Crystal; Space group; Theory; Remark; Magnetization M [Bohr magnetons per atom]; observed
TmZn5; P6/mmm; r²SCAN; 4f moments left out; 0.00; -
Mn2FeSbO6; R-3; r2SCAN+U; -; 0.00; saturation moment per atom = 0.435 μB (ilmenite-type, Fe/Sb disordered, ceramic, 10 K, SQUID magnetometry)
Co2SbAs; P-6m2; r²SCAN; -; 0.00; -
B2 ErAu; -; r²SCAN; 4f moments left out; 0.00; -
MgHg2ZnS4; P222_1; r²SCAN; -; 0.00; -
NaZnBi; P4/nmm; r2SCAN+rVV10; -; 0.00; -
AcTiSi3; P63/mmc; r²SCAN; -; 0.00; -
KCrTe3; Cmcm; r2SCAN+rVV10; the magnetic order is undecided; 0.58; -